Simulation summary

| Crystal | Symmetry | Case | Theory | Remark | Result | expt. |
|---|---|---|---|---|---|---|
| W2S3Se | - | isolated sheet, +1% biaxial strain in its plane | MS2 | doubtful | ionization potential (IP) 5.9 eV | - |
| CdHgZnTe3 | P3m1 | -2.4% biaxial strain in the (0001) plane | PBEsol | without LO-TO splitting | highest-frequency Γ mode without LO–TO splitting 182 cm⁻¹ | - |
| Co2Ag3Cu11 | P3m1 | - | MACE-MPA-0 (machine-learned potential) | - | cell volume per atom 13 Å^3/atom | - |
| SiC | R3m | - | PBEsol | - | unit-cell edge length a 3.081 Å; c-axis length 31.04 Å; density ρ 3.130 g/cm3; mean NN distance 1.818 Å | SiC (4H, P63mc): density 3.16 g/cm³ |
| HfZrO4 | Pc | -1.5% biaxial strain in the (001) plane, other dimensions held | GLLB-SC | doubtful | hole effective mass (harmonic mean over directions) 1.486 m0 | - |
| MnCl2 | C2/m | - | rev-vdW-DF2 | - | cell volume per atom 22 Å^3/atom | - |
| Cu4PtNi2Al | R-3m | at 12 GPa | PW91 | - | DOS within ~0.2 eV of E_F 0.475 states/eV per atom | - |
| EuH2 | Pnma | - | SevenNet-l3i5+D3(BJ) (machine-learned potential) | - | cell volume per atom 13 Å^3/atom | volume 14.20 Å³/atom (diffraction) |
| Eu2CdP2 | Cmc21 | - | PBE+U | - | maximum local spin moment 6.730 Bohr magnetons | - |
| In3AlO6 | R3 | - | LDA | doubtful: it includes the strain energy of another functional's geometry | ΔE_f -2.2 eV per atom | - |
| Ca2HfZrO6 | P4/mmm | at 10 GPa | PBEsol | - | calculated VBM–CBM gap 3.6 eV | - |
| GeS2 | - | sheet, -1.5% uniaxial strain in its plane, at right angles to a shortest lattice vector | WC | - | calculated min. direct gap 1.629 eV | - |